DFT results

Ni$_3$La$_2$O$_9$ (R-3m, No. 166); r2SCAN+U; cell volume per atom 12.2 Å³/atom
VMn$_2$O$_4$ (Cm, No. 8); r2SCAN+U; cell volume per atom 11.2 Å³/atom
Hg$_7$O$_6$Cl$_2$ (P-1, No. 2); r2SCAN+rVV10; crystal lattice energy 578.6 kJ mol⁻¹
NbSe2 (P-6m2); vdW-DF-cx; cell volume per atom 21.3 Å³/atom; vs expt.: NbSe2 (R3m): volume 21.62 Å³/atom (diffraction)
Bi$_2$Lu$_4$O$_9$ (C2/m, No. 12); DFT (r2SCAN); calculated density 10.04 g/cm3; formation energy with respect to competing phases 57 meV atom⁻¹; cohesive energy 6.11 eV atom⁻¹
TaTiLaO$_6$ (C2, No. 5); r2SCAN with spin-orbit coupling; r2SCAN spin splitting at the valence band maximum 19 meV; r²SCAN spin-splitting energy ΔE at the CBM 8 meV; CBM Rashba splitting parameter calculated with r²SCAN 0.07 eV Å; fraction of the CBM spin texture along a single axis (r2SCAN) 100 %; overall weight of one spin axis in the CB-edge spin texture with the r2SCAN meta-GGA 81 %
Nb$_3$TaHf$_4$O$_{18}$ (P1, No. 1), NSP calculation; r2SCAN+rVV10; calculated density 9.18 g/cm3; cohesive energy 7.49 eV atom⁻¹
tetragonal LaOF; DFT (r2SCAN); cell volume per atom 16.1 Å³/atom; vs expt.: volume 16.32 Å³/atom (diffraction)